First-principles data

Formula; Space group; System; Method; Remark; Result; experiment
TiSn₃S₃Se₅; P3m1, trigonal; -; PET-MAD-S 1.6+D3(BJ) (machine-learned potential); -; "elastic constant C44 9.53 GPa; Poisson's ratio (Hill average) 0.261"; -
WSe3; Pm-3m; +2.4% biaxial strain in the (001) plane, other dimensions held; DFT-r2SCAN; doubtful; lowest optical phonon at the zone centre (negative if imaginary) -104.7 cm⁻¹; -
Al₂AgCu₅; P4/mmm, tetragonal; -; DFT (LDA); -; density of states within about 0.2 eV of the Fermi level 0.300 states/eV per atom; -
ScCuRhSi₂; F222, orthorhombic; -; DFT-r2SCAN; -; "density 5.948 g/cm³; mean distance to the nearest neighbour 2.451 Å; mean distance from Rh to its 4 nearest neighbours 2.364 Å; mean distance from Cu to its 4 nearest neighbours 2.364 Å"; -
KAuSe₂; P4/mbm, tetragonal; under biaxial strain of -2% in the (100) plane; DFT (LDA); -; volume 24.8 Å³/atom; unstrained KAuSe2 (P4/mbm): volume = 27.16 Å³/atom (diffraction)
Ba₂Ag₂S₂Se; C2/m, monoclinic; -; DSH; -; theoretical smallest direct gap 2.556 eV; -
LaCu2Si; R-3m; -; DFT-r2SCAN; -; lowest optical phonon at the zone centre (negative if imaginary) 107.5 cm⁻¹; -
ScGa₂AlN₄; Amm2, orthorhombic; -; DD-RSH-CAM; -; theoretical smallest direct gap 4.205 eV; -
Li₂SrTiO₄; I4̄2m, tetragonal; -; DFT-PBEsol; -; static dielectric constant 9.9; -
PdPt₃Te₄; C2/m, monoclinic; -; DFT-PBEsol; without LO-TO splitting; highest zone-center phonon frequency 174 cm-1; -
BeHg2Zn2Se5; I-4m2; -1.2% uniaxial strain along [100]; DFT-HSE06; -; "lattice constant c 29.73 Å; density 6.480 g/cm³; mean distance to the nearest neighbour 2.450 Å; shortest distance from Zn to its first shell of neighbours 2.455 Å; longest distance from Zn to its first shell of neighbours 2.470 Å; mean transverse strain 0.347 %"; -
tin disulfide (SnS₂); R3̄m, rhombohedral; under biaxial strain of +0.8% in the (0001) plane; N12-SX; -; theoretical band gap 2.25 eV; unstrained SnS2 (hexagonal, P-3m1): band gap = 2.3 eV